We ran BLYP on langasite-type TaGa$_{3}$Ca$_{3}$Si$_{2}$O$_{14}$ (remark: of the electrons alone, at long wavelengths) and found that its refractive index is 1.85 and its optical birefringence is 0.0750.
When B2 IrSc is calculated with BEEF-vdW, the magnetization M is 0.0 μ_B/atom.
We ran PET-MAD (a learned potential that was trained on r²SCAN), at its own relaxed structure and not DFT's on B20 OsSi and found that its volume is 13 Å³ per atom. When OsSi (P213) is measured, the volume is 13.22 Å³/atom (diffraction).
When Ni3P [I-4] is calculated with GGA-PBEsol, the unit-cell edge length a is 8.836 Å and the c-axis lattice parameter is 4.321 Å. As measured, Ni3P (I-4) has a = 8.954, c = 4.386 Å (tI32).
When Nb$_{3}$KO$_{8}$ [Cmcm] (on the r2SCAN structure) is calculated with TASK, the calculated minimum direct energy gap is 3.77 eV.
When strontianite (SrCO$_{3}$) is calculated with SCAN, the formation energy from the elements is -2.5 eV/atom. When it is measured, the formation enthalpy is -1218.4 kJ/mol (298 K).
When rocksalt NaF is calculated with GGA-PBE, the highest Γ phonon frequency (with NAC) is 389 cm-1 and the LO phonon frequency at Γ is 389 cm-1. When it is measured, the zone-centre LO phonon is 420 cm⁻¹ (rock salt).
When Al$_{2}$ZnO$_{4}$ spinel is calculated with HSE06+D3 (remark: without LO-TO splitting), the highest phonon wavenumber at q = 0 (without LO–TO splitting) is 805 cm-1. Measurements on Al2ZnO4 (Fd-3m) find a highest zone-centre phonon of 758 cm⁻¹ (single crystal, Raman).
We ran r²SCAN0 on BiTlS$_{2}$ [R-3m] and found that its volume is 27 Å³ per atom. When it is measured, the volume is 26.59 Å³/atom (295 K, diffraction).
We ran TASK on ZnNa$_{2}$Ge$_{2}$S$_{6}$ [Cc] (on the r2SCAN structure) and found that its calculated electronic band gap is 3.4 eV. Experimentally, it has a band gap of 3.25 eV.
When MgCu$_{2}$SiS$_{4}$ [Pmn2$_{1}$] is calculated with r²SCAN+rVV10, the cohesive energy E$_{coh}$ is 4.25 eV/atom.
We ran GGA-PBE on A15 PbNb$_{3}$ and found that its formation energy from the elements is 0.1 eV/atom. In the lab, it shows a formation enthalpy of -41.6 kJ/mol, or -0.1078 eV/atom (high-temperature direct synthesis calorimetry).
When rocksalt LaP is calculated with optB88-vdW, the unit-cell edge length a is 6.050 Å. Experimentally, it has a = 6.01 Å (rock-salt).
When spinel Cr$_{2}$CdSe$_{4}$ [Fd-3m] is calculated with r²SCAN+D3 (remark: D3 may have made this false), the longitudinal velocity of sound is 4.46 km s⁻¹, the transverse sound velocity v$_{t}$ is 2.20 km s⁻¹ and the θ$_{D}$ is 259 K. When it is measured, the Debye temperature is 360 K (spinel, 90 K).
We ran HSE06 with spin-orbit coupling on alpha-Zn$_{2}$BaAs$_{2}$ (on the r2SCAN structure) and found that its calculated electronic band gap is 0.7 eV. Experimentally, Zn2BaAs2 (tetragonal ThCr2Si2-type (beta), I4/mmm) has a band gap of 0.23 eV (ceramic, four-probe dc conductivity).
We ran vdW-DF3-opt2 on β-MoAg$_{2}$O$_{4}$ and found that its calculated minimum direct energy gap is 1.86 eV. Experiment gives it an optical gap of 3.38 eV (the highest of five samples, the lowest being 3.30 eV, at an unstated temperature, by diffuse reflectance, on a powder).
We ran optB88-vdW on LuSi [Cmcm] and found that its formation energy from the elements is -0.8 eV/atom.
We ran BEEF-vdW on grossular (Al$_{2}$Ca$_{3}$Si$_{3}$O$_{12}$) and found that its volume is 11 Å³ per atom. Experimentally, Al2Ca3Si3O12 (Ia-3d) has a volume of 10.37 Å³/atom (100 K, diffraction).
When zincblende InSb [F-43m] is calculated with r²SCAN+D4, the bulk modulus B$_{0}$ is 45 GPa. In experiments on InSb (F-43m), the bulk modulus is 48.31 GPa.
When perovskite KZnF3 [Pm-3m] is calculated with vdW-DF2, the bulk modulus B$_{0}$ is 70 GPa. Experiment gives KZnF3 (Pm-3m) a bulk modulus of 80 GPa (adiabatic).
We ran optB88-vdW on chalcopyrite AlCuS$_{2}$ and found that its formation energy from the elements is -0.9 eV/atom.
We ran BLYP on SrBi2O6 [P-31m] and found that its formation energy from the elements is -1.4 eV/atom.
We ran r²SCAN+D4 on K$_{2}$B$_{4}$O$_{7}$ [P-1] and found that its volume is 12 Å³ per atom. As measured, it has a volume of 11.92 Å³/atom (diffraction).
When Pt [Fm-3m] is calculated with r²SCAN, the bulk modulus B$_{0}$ is 272 GPa. In the lab, Pt (Fm-3m) shows a bulk modulus of 277 GPa (298 K).
We ran SCAN on rhombohedral CrBr$_{3}$ and found that its formation energy from the elements is -1.1 eV/atom. In the lab, CrBr3 (R-3) shows a formation enthalpy of -427 kJ/mol (298 K).
When Pb$_{3}$B$_{3}$O$_{10}$N [Pnma] (on the r2SCAN structure) is calculated with G₀W₀@PBE, the calculated electronic band gap is 5.6 eV.
We ran PBEsol+U, on the crystal relaxed again in that on inverse spinel Fe$_{2}$NiO$_{4}$ [Imma] (remark: the highest polar mode's) and found that its transverse optical phonon frequency at the Γ point is 665 cm-1.
We ran r²SCAN on antifluorite Na$_{2}$Se [Fm-3m] and found that its formation energy from the elements is -1.3 eV/atom. Experimentally, Na2Se (Fm-3m) has a formation enthalpy of -343 kJ/mol (cubic, 298 K).
When beta-pyrochlore Os$_{2}$CsO$_{6}$ is calculated with LDA, the Os spin moment is 0.00 μB.
When skutterudite IrSb$_{3}$ (on the r2SCAN structure) is calculated with HSE06 with spin-orbit coupling, the calculated minimum direct energy gap is 0.69 eV.
We ran HSE on monoclinic GeP (remark: it relaxed far from the starting structure) and found that its formation energy from the elements is 0.0 eV/atom. Measurements on it find a formation enthalpy of -21 kJ/mol (298.15 K).
When monoclinic WNiO$_{4}$ is calculated with HSE (remark: of the electrons alone, at long wavelengths), the refractive index is 2.21 and the optical birefringence is 0.121.